Crystal	Space group	System	Method	Remark	Result	experiment
2H-tungsten diselenide	-	uniaxial strain ε = -0.8% along [11̄00]	PBE+D3(BJ)	-	total energy per atom referenced to zero strain 0.846 meV/atom; axial stress under uniaxial loading (tensile positive) -1.591 GPa	-
B2 TiFe	-	-	LDA (VWN)	doubtful	D(E) averaged from about 0.2 eV below to about 0.2 eV above EF 0.322 states/eV per atom	-
LuScN₂	No. 12	-	PET-OMAD-S (machine-learned potential)	-	shear modulus (VRH average) 151.1 GPa; VRH Young's modulus 356.4 GPa	-
Sc₃InGa₂N₆	No. 5	-	GGA-PBEsol	-	hole effective mass mh* harmonically averaged over directions 0.502 m_e	-
PbZrNAs	No. 156	external pressure of 1 GPa	rev-vdW-DF2	-	D(E) averaged from about 0.2 eV below to about 0.2 eV above EF 0.411 states/eV per atom; Fermi velocity averaged over the Fermi surface 6.997 10⁵ m/s	-
Na2CuCl3	P-3m1	-	GGA-PBEsol	-	CBM effective mass 0.36 m_e	-
Al₃Ga₂N₅	No. 166	-	MACE-MPA-0 (machine-learned potential)	-	ΔHf -0.76 eV atom⁻¹	-
SnSiGe₂	No. 156	+1% biaxial strain parallel to (0001)	PET-OMAD-S (machine-learned potential)	-	lowest zone-center optical phonon frequency (negative if imaginary) 52.24 1/cm	-
manganese telluride (MnTe)	No. 225	-	rVV10	not the ground state; without LO-TO splitting	highest phonon wavenumber at q = 0 (without LO–TO splitting) 131 1/cm	MnTe (F-43m): highest zone-centre phonon 190 cm⁻¹ (film, 17 K, Raman scattering)
L10 PtZn	-	external pressure of 12 GPa	GGA-PBE	-	(V − V0)/V0 -5.745 %	-
2H-silicon carbide	-	external pressure of 15 GPa	GGA-PBE	-	a 3.029 Å; cell parameter along the c axis 4.968 Å; ρ 3.374 g cm⁻³; mean nearest-neighbour distance 1.854 Å; min. Si–1NN distance 1.854 Å; largest Si–ligand distance in the first coordination shell 1.867 Å	SiC (2H wurtzite, P63mc) at ambient pressure: density 3.2 g/cm³ (single crystal, X-ray density, X-ray diffraction); SiC (2H, P63mc) at ambient pressure: a = 3.076, c = 5.058 Å
LiAlSn₂O₆	No. 146	-	MACE-MPA-0 (machine-learned potential)	-	lowest zone-center optical phonon frequency (negative if imaginary) 138.6 1/cm	-
RuNi₃Si₄	No. 6	-	GFN1-xTB (tight binding)	-	bulk elastic modulus 105 GPa	-
Ba₁₀InAl₁₀Bi	No. 25	+0.8% biaxial strain parallel to (001)	r²SCAN+SOC	-	calculated electronic band gap 0.00 eV	-
K₂PtC₂	No. 164	biaxially strained by +2% in the (0001) plane, cell otherwise fixed	PET-OMat-S+D3(BJ) (machine-learned potential)	-	total energy per atom referenced to zero strain 3.661 meV/atom; mean biaxial stress (tension positive) 1.188 GPa	-
In4Sb3I3	P2/m	-1.5% biaxial strain in the (001) plane	PET-MAD-S 1.6 (machine-learned potential)	-	volume 34.0 A^3/atom	-
B₂NP	No. 187	external pressure of 3 GPa	GFN1-xTB (tight binding)	without LO-TO splitting	highest phonon wavenumber at q = 0 (without LO–TO splitting) 1381 1/cm	-
In₂Ga₂Se₃Te	-	two-dimensional (2D) nanosheet	HSE06@PBE	doubtful	ionization potential (IP) 5.62 eV	-
copper metasilicate (CuSiO₃)	No. 72	-	GGA-PBE	-	max. atomic spin moment ms 0.647 Bohr magnetons	-
Lu₄As₃P	No. 221	-	GGA-PBE	doubtful	polycrystalline longitudinal elastic wave velocity vl 4.132 km s⁻¹; shear sound speed (polycrystalline) 2.346 km s⁻¹; elastic-constant Debye temperature TD 274.5 K	-
CdHgSSe	No. 160	-1% biaxial strain parallel to (0001)	revPBE	-	lowest zone-center optical phonon frequency (negative if imaginary) 26.41 1/cm	-
InVP2Cl2	Pm	+0.5% biaxial strain in the (100) plane	rev-vdW-DF2	-	a 4.469 Å; length of lattice vector b 3.423 Å; cell parameter along the c axis 8.258 Å; ρ 3.928 g cm⁻³; mean nearest-neighbour distance 2.443 Å; min. Cl–1NN distance 2.345 Å	-
zinc-blende beryllium telluride	-	-	SevenNet-0 (machine-learned potential)	-	polycrystalline longitudinal elastic wave velocity vl 3.986 km s⁻¹; shear sound speed (polycrystalline) 1.813 km s⁻¹; elastic-constant Debye temperature TD 214.7 K	-
cubic lanthanum aluminate	No. 221	-	PBE0	-	calculated electronic band gap 5.64 eV	LaAlO3 (R-3c): band gap 5.6 eV (single crystal, optical measurement)